In experiments on unstrained AgGaS2 (I-42d), the highest zone-centre phonon is 368.3 cm⁻¹ (E(TO) mode). HSE06 predicts that chalcopyrite AgGaS2 (under biaxial strain of -1.5% in the (110) plane) (remark: without LO-TO splitting) has a highest-frequency Γ mode without LO–TO splitting of 371 cm^-1.

HSE06 gives Mg4S2SeTe [Amm2] (remark: without LO-TO splitting) a highest-frequency Γ mode without LO–TO splitting of 333 cm^-1.

r²SCAN predicts that SrYAgSe3 [Cmcm] (remark: without LO-TO splitting) has a highest-frequency Γ mode without LO–TO splitting of 191 cm^-1.

r²SCAN predicts that CdHgZn5S7 [R3m] (remark: without LO-TO splitting) has a highest-frequency Γ mode without LO–TO splitting of 345 cm^-1.

As measured, GeO2 (P3121) has a highest zone-centre phonon of 960 cm⁻¹ (Raman). HSE06 gives hexagonal GeO2 (remark: without LO-TO splitting) a highest-frequency Γ mode without LO–TO splitting of 971 cm^-1.

PBEsol predicts that NaAgYInI6 [R3] (under biaxial strain of +2% in the (0001) plane) (remark: without LO-TO splitting) has a highest-frequency Γ mode without LO–TO splitting of 155 cm^-1.

PBEsol gives KMg4SbBi2 [P4/mmm] (remark: without LO-TO splitting) a highest-frequency Γ mode without LO–TO splitting of 264 cm^-1.

PET-OMat-S (machine-learned potential) predicts that Hg3SSe2 [P3m1] (pressurized to 4 GPa) (remark: without LO-TO splitting) has a highest-frequency Γ mode without LO–TO splitting of 279 cm^-1.

r²SCAN predicts that BaLaCuO4 [I4mm] (+1% biaxial strain in the (001) plane) (remark: without LO-TO splitting) has a highest-frequency Γ mode without LO–TO splitting of 536 cm^-1.

HSE06 predicts that ordered Sn0.25Si0.75 [Imm2] (+1.6% strain applied along the [001] axis) (remark: without LO-TO splitting) has a highest-frequency Γ mode without LO–TO splitting of 475 cm^-1.

PBEsol predicts that Ti5MoAl2C4 [P3m1] (remark: without LO-TO splitting) has a highest-frequency Γ mode without LO–TO splitting of 685 cm^-1.

EAM (force field) gives AgCu5 [Cmmm] (remark: without LO-TO splitting) a highest-frequency Γ mode without LO–TO splitting of 240 cm^-1.

SevenNet-0 (machine-learned potential) predicts that SrCu2SiS4 [I-42m] (under biaxial strain of +1.2% in the (001) plane) (remark: without LO-TO splitting) has a highest-frequency Γ mode without LO–TO splitting of 461 cm^-1.

PBEsol gives FrOsF6 [R-3m] (under biaxial strain of +1% in the (10-10) plane) (remark: without LO-TO splitting) a highest-frequency Γ mode without LO–TO splitting of 662 cm^-1.

HSE06 predicts that ZnPt2In [Pmm2] (remark: without LO-TO splitting) has a highest-frequency Γ mode without LO–TO splitting of 190 cm^-1.

r²SCAN predicts that CaMoSe4 [I41/a] (in the unit cell of SrMoSe4) (remark: without LO-TO splitting) has a highest-frequency Γ mode without LO–TO splitting of 338 cm^-1.

MACE-MPA-0 (machine-learned potential) gives Sr2Ir2AlSi [P4mm] (-3% biaxial strain in the (001) plane) (remark: without LO-TO splitting) a highest-frequency Γ mode without LO–TO splitting of 294 cm^-1.

PET-OMAD-S (machine-learned potential) predicts that Ba3GeN [Pm-3m] (remark: without LO-TO splitting) has a highest-frequency Γ mode without LO–TO splitting of 114 cm^-1.

PBEsol gives Pt6AgSb [Fm-3m] (in the unit cell of Pt6CuSb) (remark: without LO-TO splitting) a highest-frequency Γ mode without LO–TO splitting of 216 cm^-1.

PET-MAD-S 1.6 (machine-learned potential) predicts that LiBrF2 [P63/mmc] (remark: without LO-TO splitting) has a highest-frequency Γ mode without LO–TO splitting of 514 cm^-1.

HISS gives CaPtSiGe2 [I4mm] (under biaxial strain of +1.2% in the (110) plane) (remark: without LO-TO splitting) a highest-frequency Γ mode without LO–TO splitting of 365 cm^-1.

PBEsol predicts that Cs2ZrCl4Br2 [C2/m] (remark: without LO-TO splitting) has a highest-frequency Γ mode without LO–TO splitting of 298 cm^-1.

r²SCAN predicts that Ir3PtSn8 [Pm-3m] (remark: without LO-TO splitting) has a highest-frequency Γ mode without LO–TO splitting of 180 cm^-1.

r2SCAN+D3(BJ) gives BaO3 [Aea2] (pressurized to 2.5 GPa) (remark: without LO-TO splitting) a highest-frequency Γ mode without LO–TO splitting of 931 cm^-1.

HSE06 gives Rh5Pt [P4/mmm] (remark: without LO-TO splitting) a highest-frequency Γ mode without LO–TO splitting of 230 cm^-1.

r²SCAN predicts that InGa3As2Sb2 [Amm2] (pressurized to 4 GPa) (remark: without LO-TO splitting) has a highest-frequency Γ mode without LO–TO splitting of 251 cm^-1.

HSE06+D3(BJ) predicts that AsSI [C2/m] (remark: without LO-TO splitting) has a highest-frequency Γ mode without LO–TO splitting of 387 cm^-1.

HSE06 predicts that IrNi [Pm-3m] (remark: doubtful: a missing or small moment may come from starting with too little spin, or none; without LO-TO splitting) has a highest-frequency Γ mode without LO–TO splitting of 260 cm^-1.

MACE-MPA-0 (machine-learned potential) predicts that Cs2VOF5 [I4mm] (remark: without LO-TO splitting) has a highest-frequency Γ mode without LO–TO splitting of 906 cm^-1.

HSE06+D3 gives InSiS3 [P-31m] (under biaxial strain of +1% in the (0001) plane) (remark: without LO-TO splitting) a highest-frequency Γ mode without LO–TO splitting of 605 cm^-1.

MACE-MPA-0 (machine-learned potential) predicts that Ga2SbS4 [I4/m] (+0.8% biaxial strain in the (001) plane) (remark: without LO-TO splitting) has a highest-frequency Γ mode without LO–TO splitting of 369 cm^-1.

PBEsol predicts that Cu2Si [Cmcm] (remark: without LO-TO splitting) has a highest-frequency Γ mode without LO–TO splitting of 298 cm^-1.